First-principles data

selenium(IV) oxide in Pmc21 by r²SCAN+D3(BJ) => mean atomic volume 14 Å3/atom; vs measured: SeO2 (P42/mbc): volume = 14.65 Å³/atom (173 K, diffraction)
BaIr2O6 in P-31m, neutral vacancy on the iridium sublattice (V_Ir), 27-atom cell, from the pure elements by BLYP (remark: doubtful: it includes the strain energy of another functional's geometry) => ΔEf 3.9 eV
Zr2Ti3N5 in Immm, neutral vacancy on the titanium sublattice (V_Ti) (site 1 of 2), 50-atom cell, from the pure elements by r²SCAN => ΔEf 2.3 eV
Pd12GaSb3 in P4/mmm, neutral antisite palladium on the antimony sublattice (Pd_Sb) (site 2 of 2), 32-atom cell, from the pure elements by r²SCAN => ΔEf 1.0 eV
Ag7Cu2 in P-1, (100)-oriented surface, 9.3 Å film by DFT-LDA => N(E) within ~0.2 eV of EF 0.264 states/eV per atom
Zr2ZnN in R-3m, (11-20) surface, 4.9 Å film by GGA-PBEsol => surface energy per unit area 1.9 J/m^2
Mg3Zn3Ga2 in Cmcm by r²SCAN => a 4.182 Å, length of lattice vector b 10.14 Å, lattice parameter c 13.45 Å, calculated density 4.757 g cm⁻³, mean nearest-neighbour (NN) spacing 2.623 Å, shortest interatomic distance 2.471 Å
Tl2BiAsTe4 in P2/m, neutral vacancy on the thallium sublattice (V_Tl) (site 1 of 2), 32-atom cell, from the pure elements by optPBE-vdW (remark: doubtful: it includes the strain energy of another functional's geometry) => ΔEf 1.0 eV
Ru6GeSi5 in Pmmm, neutral Si vacancy (site 1 of 3), 24-atom cell by r²SCAN => N(E) within ~0.4 eV of EF 0.323 states/eV per atom
La3AuZn2, (110) thin film, about 8 Å thick by GGA-PBEsol => electron work function 3.2 eV
CdInPSe, (11-20) thin film, about 8 Å thick (on the ordered crystal's own axes), with As for the outermost P by GGA-PBEsol => VBM depth below vacuum 5.3 eV
SrAu2SnSe4 in I222 by HSE => calculated band gap Eg 1.1 eV
CsLi2BiBr6 in R-3, titanium atom occupying a bismuth lattice site (Ti_Bi), 1 in 4 by PET-OMat-S (machine-learned potential) => energy of substitution -1.7 eV
RbCuMnTe2 in F222 by HSE => mean atomic volume 30 Å3/atom
Ta4VC5 in I4/mmm by r²SCAN => N(E) within ~0.4 eV of EF 0.405 states/eV per atom
SrAgZn2In in C2, Pd substituting for Ag, 1 in 5 by PET-MAD-S 1.6 (machine-learned potential) => energy of substitution -0.9 eV
Bi2Se3O10 in C2/c, bromine atom occupying a selenium lattice site (Br_Se) (4-fold site), 1 in 6 by PBEsol+D3(BJ) => total spin moment per cell 0.990 μ_B, largest local spin magnetic moment μ_spin 0.066 μ_B
In4Al3As4Sb3 in R3m, neutral Al vacancy (next to 1 As and 3 Sb), 42-atom cell, from the pure elements by r²SCAN => ΔEf 3.0 eV
Ti2AlC in R3m, neutral Al-on-Ti antisite (site 1 of 2), 64-atom cell, from the pure elements by PET-OMAD-S (machine-learned potential) => ΔEf 1.7 eV
In4Sn5 in I4/mmm, neutral vacancy on the tin sublattice (V_Sn) (next to 6 In and 6 Sn), 27-atom cell by r²SCAN => avg. 1NN radial relaxation around the defect (+ outward, − inward) -0.060 Å, largest host-atom relaxation distance 0.305 Å
Ba3Pt7Sn2 in C2/m, neutral vacancy on the platinum sublattice (V_Pt) (6-fold site), 36-atom cell, from the pure elements by r²SCAN => ΔEf 2.1 eV
MgSc2Si2 in P4/mbm, yttrium atom occupying a scandium lattice site (Y_Sc), 1 in 12 by GGA-PBEsol => N(E) within ~0.4 eV of EF 0.405 states/eV per atom
Hf6NO in P-31c, sulfur atom occupying a nitrogen lattice site (S_N), 1 in 4 by r²SCAN => a 5.587 Å, lattice parameter c 10.45 Å, doped-site bond distance d_avg, averaged over the 6 nearest neighbours 2.429 Å, atomic volume change ΔΩ/Ω0 2.400 %
MgCdZn3Te5 in Cm by r²SCAN+rVV10+SOC => calculated band gap Eg 1.5 eV